Zr₂Sn₃O₁₀ (space group Cmmm, #65) by DFT-PBE => bulk modulus 181 GPa
Ga₆Te₂Se₃S (space group Cm, #8) by PET-OMAD-S+D3(BJ) (machine-learned potential) => bulk modulus 34 GPa
MoSn₂ (space group P6₂22, #180), same cell size and shape as MoPb₂ by DFT (LDA) => bulk modulus 76 GPa
copper (Cu) by PW91 => bulk modulus 138 GPa; vs observed: bulk modulus = 139 GPa (fcc, synchrotron powder XRD under pressure)
SrSnHf2O6 (space group P4/mmm) by DFT-PBEsol => bulk modulus 179 GPa
Ruddlesden-Popper Ba₂ZrO₄ (space group I4/mmm, #139) by rigid-ion Morse (force field) => bulk modulus 111 GPa
Al₃Co (space group Pm3̄m, #221) by PET-OMat-S (machine-learned potential) => bulk modulus 132 GPa
zinc-blende InP (space group F-43m) by DFT-PBE => bulk modulus 59 GPa; vs observed: bulk modulus = 71 GPa (from measured elastic constants)
R8 elemental tin (space group R3̄, #148) by DFT-PBEsol => bulk modulus 36 GPa; vs observed: Sn (tetragonal, I41/amd): bulk modulus = 57 GPa (isothermal)
CoPtPd (space group P3m1, #156) by EAM (force field) => bulk modulus 239 GPa
cubic perovskite SrNbO₃ by DFT-PBEsol => bulk modulus 190 GPa
RbSn2AsBr2 (space group P-6m2) by rev-vdW-DF2 => bulk modulus 28 GPa
BiIn₂GaO₆ (space group R3, #146) by DFT-PBE => bulk modulus 146 GPa
Ti₂Nb₃CN₄ (space group Immm, #71) by PET-OMAD-S (machine-learned potential) => bulk modulus 279 GPa
TaNb3C4 (space group P-6m2) by PET-OMAD-S (machine-learned potential) => bulk modulus 234 GPa
Pb2TiHfO6 (space group P4/mmm) by SevenNet-l3i5 (machine-learned potential) => bulk modulus 169 GPa